{"formula": "cubic C4HfTa3", "sg": "Pm-3m, No. 221", "case": "(111) in-plane biaxial strain of +2%", "xc": "SevenNet-0 (machine-learned potential)", "volume [Å³/atom]": 11.7}
{"formula": "rhombohedral AlInO3", "sg": "R3c, No. 161", "case": "[1-100] axis strained uniaxially by +1%", "xc": "PBEsol", "volume [Å³/atom]": 10.3}
{"formula": "LiAg3H4F8", "sg": "R-3m", "case": "at 6 GPa", "xc": "PBEsol", "volume [Å³/atom]": 11.0}
{"formula": "trigonal HgS2Zn", "sg": "P3m1, No. 156", "case": "P3m1 chemical order, 38% hetero-pairs", "xc": "PBEsol", "volume [Å³/atom]": 22.2}
{"formula": "trigonal AlB2N4Sc", "sg": "P3m1, No. 156", "xc": "PBE+D3(BJ)", "volume [Å³/atom]": 10.2}
{"formula": "zinc-blende GaN", "sg": "F-43m", "xc": "PET-OMAD-S (machine-learned potential)", "volume [Å³/atom]": 11.4, "lab value": "GaN (P63mc): volume = 11.52 Å³/atom (diffraction)"}
{"formula": "HfSi7C8", "sg": "Pm", "xc": "r²SCAN", "volume [Å³/atom]": 11.0}
{"formula": "trigonal Al2Cd2O5", "sg": "P-3m1, No. 164", "case": "4 GPa", "xc": "vdW-DF2", "volume [Å³/atom]": 11.6}
{"formula": "tetragonal BiK2O6Ta", "sg": "P4/mmm, No. 123", "xc": "MACE-MPA-0 (machine-learned potential)", "volume [Å³/atom]": 14.3}
{"formula": "hexagonal Mo3S8W", "sg": "P-6m2, No. 187", "case": "(0001) in-plane biaxial strain of +2%", "xc": "PET-OMat-S+D3(BJ) (machine-learned potential)", "volume [Å³/atom]": 18.1}
{"formula": "trigonal SeSn3Te2", "sg": "P-3m1, No. 164", "case": "(0001) in-plane biaxial strain of -1.2%", "xc": "PBEsol", "volume [Å³/atom]": 29.1}
{"formula": "monoclinic PdPt3Si4", "sg": "Pm, No. 6", "case": "(010) in-plane biaxial strain of +2%", "xc": "MACE-MPA-0 (machine-learned potential)", "volume [Å³/atom]": 15.3}
{"formula": "monoclinic Ge2Ni3RuSi2", "sg": "Pm, No. 6", "case": "(001) in-plane biaxial strain of -3%", "xc": "revTPSS", "volume [Å³/atom]": 12.4}
{"formula": "tetragonal O2Sn", "sg": "P4_2/nmc, No. 137", "xc": "PBEsol", "volume [Å³/atom]": 11.4, "lab value": "O2Sn (P42/mnm): volume = 11.92 Å³/atom (diffraction)"}
{"formula": "monoclinic Bi3Sb", "sg": "Pm, No. 6", "xc": "LDA", "volume [Å³/atom]": 33.1}
{"formula": "orthorhombic Mg4S2SeTe", "sg": "Cmmm, No. 65", "xc": "PET-OMat-S (machine-learned potential)", "volume [Å³/atom]": 20.9}
{"formula": "HfN", "sg": "F-43m", "xc": "PBE", "volume [Å³/atom]": 14.6, "lab value": "HfN (Fm-3m): volume = 11.53 Å³/atom (diffraction)"}
{"formula": "hexagonal MoS4Ta", "sg": "P-6m2, No. 187", "case": "(0001) in-plane biaxial strain of -0.75%", "xc": "LDA", "volume [Å³/atom]": 17.3}
{"formula": "orthorhombic AsGa3P2", "sg": "Imm2, No. 44", "case": "[001] axis strained uniaxially by +2.4%", "xc": "GFN1-xTB (tight binding)", "volume [Å³/atom]": 23.1}
{"formula": "hexagonal LiNaS2", "sg": "P6_3/mmc, No. 194", "case": "(0001) in-plane biaxial strain of +1.5%", "xc": "SevenNet-l3i5+D3(BJ) (machine-learned potential)", "volume [Å³/atom]": 18.8}
{"formula": "Cd2SSe", "sg": "R3m", "xc": "PET-OMat-S (machine-learned potential)", "volume [Å³/atom]": 28.0}
{"formula": "layered perovskite La2Na2O10Ti3", "case": "(001) in-plane biaxial strain of +3%", "xc": "PET-OMAD-S (machine-learned potential)", "volume [Å³/atom]": 12.8, "lab value": "unstrained La2Na2O10Ti3 (I4/mmm): volume = 12.36 Å³/atom (diffraction)"}
{"formula": "tetragonal HfS4Zr", "sg": "I-4m2, No. 119", "xc": "PBEsol", "volume [Å³/atom]": 22.7}
{"formula": "rhombohedral Al2BiGa5O12", "sg": "R3, No. 146", "xc": "GFN1-xTB (tight binding)", "volume [Å³/atom]": 11.1}